Computed values

Ba3Ga4O9 (#2) by the study of doping limits (r²SCAN, against HSE06's band edges) => E_C − E_F at the n-type doping limit 0.04 eV, p-type pinning level E_pin − E_VBM 1.10 eV
L21 Co2VAl (211) by r2SCAN meta-GGA => surface energy σ 3.04 J/m2
perovskite KZnF3 (100) by r²SCAN+rVV10 => surface energy σ 0.65 J/m2
Ca2IrB (#160) by r²SCAN+rVV10 => lowest antisite pair formation energy 1.51 eV
BiScSe3 (P21/m) by r2SCAN meta-GGA => rigidity modulus 11 GPa, Young's modulus E 27 GPa
GdRu2B2 (Fddd), (111) surface by r2SCAN meta-GGA => workfunction 3.38 eV
Ba8MnNb7O28 (#8) by r2SCAN meta-GGA (remark: the magnetic order is undecided) => net spin moment 0.05 Bohr magnetons per atom
Pr4HgSe3 (I4/mmm) by r²SCAN+rVV10 => ΔE_f -1.77 eV/atom
tetragonal KN3 (#140) by r2SCAN meta-GGA => net spin moment 0.00 Bohr magnetons per atom
ZrIrAs (210) (#62) by r2SCAN meta-GGA => workfunction 4.11 eV
ScIrAl5 (#123) by r2SCAN meta-GGA => average volume per atom 17.0 A^3/atom
Pd2Si (P-62m), (0001) surface, slab: large by BEEF-vdW, on RPBE's structures => ΔE_ads of H* (DFT, BEEF-vdW) 0.13 eV, ΔE_ads of O* (DFT, BEEF-vdW) 0.00 eV, BEEF-vdW adsorption energy of H relative to that of O 0.13 eV
Ag5Al (#189) by r2SCAN meta-GGA => average volume per atom 16.8 A^3/atom
YInN2 (100) (#51) by G0W0 from r²SCAN, with the vacuum from r²SCAN => one-shot GW electron affinity at the most stable facet 3.57 eV, ionisation energy of the most stable surface (G₀W₀) 4.91 eV
B2 LaZn by r2SCAN meta-GGA => average volume per atom 26.4 A^3/atom [experiment: volume = 26.37 Å³/atom (diffraction)]
Zn2SnGeAs4 (I-4) by HSE06 hybrid DFT => computed min. direct gap 0.95 eV
Mg2ZnSe2S (Cc) by r²SCAN+rVV10 => average volume per atom 23.6 A^3/atom
Sc3TaN4 (Cmmm), (010) surface by r2SCAN meta-GGA => r2SCAN energy change on adsorption of H2 without dissociation -0.12 eV
Sc5SiSe4 (#87) by r2SCAN meta-GGA => γ (most stable face and termination) 0.61 J/m2, work function of the most stable termination of the lowest-energy surface 3.12 eV
La3SiN (100) (#62) by r2SCAN meta-GGA => surface energy σ 0.71 J/m2
DyHCl2 (0001) (#194) by r²SCAN+rVV10 (remark: 4f levels left out) => electron affinity χ from a semilocal functional 2.73 eV, ionisation potential from a semi-local functional 7.43 eV
orthorhombic LaInO3 (Pnma) by r²SCAN+rVV10 => conduction-band density of states effective mass 0.48 m_0, hole density-of-states effective mass 1.73 m_0, minimum interband spacing to the next-higher band over near-edge electron states 1.67 eV, m*_e along the lightest axis 0.42 m_0, m*_e along the heaviest axis 0.52 m_0, energy separation between the CBM and the opposite-spin conduction band edge 0.00 eV
Hg2Cd3SeS4 (Cm) by r²SCAN+rVV10 => ΔE_f -0.55 eV/atom
GeV3O9 (100) (#130), on: cation by r²SCAN+U => E_ad of H2O on a metal(loid) cation -1.03 eV, E_ad of NH3 on a metal(loid) cation -1.39 eV, E_ads(H2O) − E_ads(NH3) on a metal or metalloid ion 0.37 eV